Calculated properties

With r²SCAN, we obtain for barium cuprate [Cmmm] a volume of 15.3 Å³/atom.
Calculations on anti-Ruddlesden–Popper Ca$_4$As$_2$O [I4/mmm] with evGW0@r²SCAN yield a calculated bandgap of 2.56 eV.
Calculations on ZrNi$_2$Cd$_3$ [P6/mmm] (same cell size and shape as ZrNi$_2$Zn$_3$) with SCAN yield a magnetic moment per atom of 0.00 μ_B/atom.
With rev-vdW-DF2, we obtain for bismuth(III) bromide [P2$_1$/c] (+1% [010] uniaxial strain) a volume of 35.7 Å³/atom. Measurements on unstrained BiBr3 (C2/m) find a volume of 36.37 Å³/atom (diffraction).
Calculations on Na$_2$SrSiSe$_4$ [I$\bar{4}$2m] with PBEsol yield a hole effective mass (harmonic mean over directions) of 0.939 m_e.
With HSE06+D3, we obtain for cadmium(II) selenide [R$\bar{3}$m] an electron effective mass of 0.17 m_e. When CdSe (phase not stated) is measured, the electron mass is 0.13 m_e (300 K, zincblende and wurtzite not distinguished).
With PBEsol, we obtain for In$_3$Al$_3$As$_5$Sb [P3m1] (same cell size and shape as In$_3$Al$_3$P$_5$Sb) a N(E) within ~0.4 eV of E$_F$ of 0.073 states/eV per atom.
Calculations on Ag4SiCSe6 [Pm] with r²SCAN yield a median of the energy distribution of optical transitions of 3.824 eV.